{"formula": "Pb3ZnSTe3", "sg": "Amm2, No. 38", "xc": "HSE06", "ΔH_f [eV/atom]": -0.5}
{"formula": "HgZn4STe4", "sg": "R3m, No. 160", "case": "+1% strain along [1-100], no Poisson relaxation", "xc": "PET-MAD-S 1.6 (machine-learned potential)", "strain energy [meV atom⁻¹]": 0.695, "longitudinal stress in uniaxial tension (+) or compression (−) [GPa]": 0.774}
{"formula": "WMoC", "sg": "P-3m1", "xc": "PET-MAD-S 1.6 (machine-learned potential)", "incompressibility [GPa]": 285}
{"formula": "BaCuSnGe2", "sg": "I4mm", "xc": "PBEsol", "volume [A^3/atom]": 22}
{"formula": "Sc9Hf2Zr", "sg": "Immm, No. 71", "xc": "HSE06", "ΔH_f [eV/atom]": 0.1}
{"formula": "Bi2STeCl2", "sg": "P3m1, No. 156", "case": "-1% uniaxial strain parallel to [0001]", "xc": "HSE06+D3", "calculated energy gap [eV]": 1.6}
{"formula": "TaW3Mo4", "sg": "Pmmm, No. 47", "case": "in the TaNb3Mo4 lattice", "xc": "HSE06", "calculated energy gap [eV]": 0.0}
{"formula": "Li3Ba2SrP3", "sg": "R32, No. 155", "xc": "GAM", "v_t (polycrystal) [km/s]": 2.501, "Debye temperature from elastic constants [K]": 282.1}
{"formula": "In4O4I3Br", "sg": "Cm", "xc": "LDA", "calculated direct band gap [eV]": 0.758}
{"formula": "Ta3WCo2", "sg": "Fmm2, No. 42", "xc": "HSE06", "remark": "without LO-TO splitting", "top zone-centre optical mode [cm-1]": 360}
{"formula": "D022 VNi3", "case": "(001)-plane biaxial strain: +1.5%", "xc": "HSE06", "D(E) averaged from about 0.2 eV below to about 0.2 eV above E_F [states/eV per atom]": 0.358, "mean Fermi velocity ⟨v_F⟩ [10⁵ m/s]": 4.600, "strain energy [meV atom⁻¹]": 4.975, "average in-plane normal stress (+ tensile, − compressive) [GPa]": 4.807}
{"formula": "NdCu2Ge2", "sg": "I4/mmm, No. 139", "xc": "PBEsol+SOC", "magnetic moment [μB/atom]": 0.7}
{"formula": "Al3BSb4", "sg": "Pmm2, No. 25", "xc": "r2SCAN", "calculated direct band gap [eV]": 0.606}
{"formula": "Mn2Au3Cu", "sg": "P4/mmm, No. 123", "xc": "LDA", "remark": "doubtful: it includes the strain energy of another functional's geometry", "ΔH_f [eV/atom]": 0.1}
{"formula": "γ-H4NBr", "sg": "P4/nmm, No. 129", "case": "+0.75% uniaxial strain parallel to [100]", "xc": "rVV10", "volume [A^3/atom]": 11, "experiment": "unstrained H4NBr (P4/nmm): volume 11.70 Å³/atom (diffraction)"}
{"formula": "NiCo2Si2", "sg": "P3m1", "xc": "HSE06", "D(E) averaged from about 0.2 eV below to about 0.2 eV above E_F [states/eV per atom]": 0.249, "G_Hill [GPa]": 91.21, "polycrystalline Young's modulus (Hill) [GPa]": 240.3, "C11 [GPa]": 368.0, "C12 [GPa]": 211.3, "C13 [GPa]": 90.23}
{"formula": "TlScF6", "sg": "R-3, No. 148", "case": "20 GPa", "xc": "WC", "calculated direct band gap [eV]": 4.328}
{"formula": "Hg7S4Te3", "sg": "R3m, No. 160", "xc": "PET-OMat-S (machine-learned potential)", "volume [A^3/atom]": 31}
{"formula": "ScGaO3", "sg": "R32, No. 155", "xc": "r²SCAN+D3(BJ)-ATM", "remark": "doubtful", "harmonic mean of the directional hole effective masses [mₑ]": 1.419}
{"formula": "Pd2Ni", "sg": "I4/mmm, No. 139", "case": "+2% uniaxial strain parallel to [001]", "xc": "vdW-DF-C09", "D(E) averaged from about 0.2 eV below to about 0.2 eV above E_F [states/eV per atom]": 1.585, "mean Fermi velocity ⟨v_F⟩ [10⁵ m/s]": 2.720, "spin polarisation near the Fermi level [%]": -72.41, "largest local spin magnetic moment μ_spin [μ_B]": 0.863}
{"formula": "CuAu-ordered CuInS2", "sg": "P-4m2, No. 115", "xc": "LDA", "incompressibility [GPa]": 84, "experiment": "CuInS2 (I-42d): bulk modulus 75 GPa"}
{"formula": "LaVO4", "sg": "P4/nbm, No. 125", "case": "3 GPa", "xc": "HSE06+BSE", "remark": "doubtful", "lowest direct exciton binding energy [eV]": 1.238, "lowest dipole-allowed exciton energy [eV]": 3.579, "index of refraction n at a wavelength of 589 nm accounting for electron-hole attraction": 2.252}
{"formula": "MgTiRuIr", "sg": "F-43m", "xc": "PBEsol", "lowest optical-branch frequency at the BZ center (negative for an imaginary mode) [cm-1]": 160.5}
{"formula": "Fe8SbAs2P", "sg": "Imm2, No. 44", "xc": "SevenNet-l3i5 (machine-learned potential)", "highest zone-center phonon frequency of the computed cell [cm-1]": 355.6, "mixing enthalpy with respect to Imma Fe4SbAs and Imma Fe4AsP [meV atom⁻¹]": 10.41}